Simulation summary

In the lab, Co (Fm-3m) shows a C12 of 160 GPa (298 K), a C44 of 92 GPa (298 K) and a Poisson's ratio of 0.337 (β (fcc), 298 K). In the lab, Co (P63/mmc) shows a transverse speed of sound of 3000 m/s. In the lab, Co (cubic close-packed (fcc), nanocrystalline, Fm-3m) shows an ordered moment of 1.8 μB (film, 21.6 nm, for Co, 300 K, SQUID magnetometry). In the lab, Co (hcp, P63/mmc) shows a longitudinal speed of sound of 5730 m/s, or 5.73 km/s (293 K). DFT (PBEsol) gives fcc Co an elastic constant C12 of 191.4 GPa, an elastic constant C44 of 161.9 GPa, a largest spin moment on one atom of 1.613 μB, a Poisson's ratio (Hill average) of 0.293, a longitudinal speed of sound in a polycrystal of 6.409 km/s and a transverse speed of sound in a polycrystal of 3.470 km/s.